Simulation summary

* LiZn2InSe4 (I-42m), at 0.5 GPa: PBE calculated direct band gap 1.397 eV
* trigonal ordered BiTe0.5Se0.5 (P3m1): HSE06@PBE (remark: doubtful: the k-points may have missed a band edge, or a crossing of bands) calculated direct band gap 0.455 eV
* SC16 aluminium arsenide: PW91 calculated direct band gap 0.359 eV; vs experiment: AlAs (cubic, F-43m): smallest direct gap 2.95 eV
* diopside (calcium magnesium disilicate), +1.5% uniaxial strain along [010]: revTPSS calculated direct band gap 4.996 eV
* monoclinic yttrium orthoniobate (P2/c), +1.5% biaxial strain in the (010) plane: r2SCAN calculated direct band gap 4.053 eV; vs experiment: unstrained YNbO4 (monoclinic fergusonite, C2/c): band gap 4.55 eV (powder, UV-vis diffuse reflectance)
* rhombohedral PbBaTeSe (R3m): RPBE calculated direct band gap 1.685 eV
* trigonal ordered Sc0.5Al0.5N (P3m1), at 5 GPa: revPBE calculated direct band gap 3.411 eV
* wurtzite aluminum monophosphide, on the lattice of GaP: HSE06@PBE calculated direct band gap 3.190 eV; vs experiment: unstrained AlP (cubic, F-43m): smallest direct gap 3.6 eV (4.2 K, at Γ point)
* orthorhombic PtNa2O2 (Immm), -1.2% biaxial strain in the (001) plane: TPSS calculated direct band gap 2.017 eV
* monoclinic Bi7Cs3Se12 (Cm), -1% uniaxial strain along [100]: HSE06@PBE calculated direct band gap 1.032 eV
* monoclinic ordered Ge0.25Si0.75 (P2/m), +0.5% uniaxial strain along [100]: GFN1-xTB (tight binding) (remark: doubtful: the gap is so narrow that the bands may be crossed or inverted) calculated direct band gap 0.490 eV
* HfPtS2Se2 (P3m1): rev-vdW-DF2 calculated direct band gap 1.028 eV